Computed values

compound; space group; system; theory; remark; result; measured
pyrochlore Lu2V2O7; Fd-3m; +1.2% uniaxial strain along [110]; r2SCAN+D3(BJ); -; magnetic moment per atom 0.18 μB per atom; Lu2V2O7 (Fd-3m): net moment = 0.176 μB/atom (at 5 K, by magnetisation measurements, on a polycrystal)
Mg2AuGaSe4; I-42m; at 8 GPa; r2SCAN+D3(BJ); -; calculated direct band gap 1.841 eV; -
PtPd; P63/mmc; on the lattice of PtAu; HISS; -; calculated E_gap 0.00 eV; -
Sr2RuAlO6; Fm-3m; -; PBEsol; not the ground state; magnetic moment per atom 0.24 μB per atom; -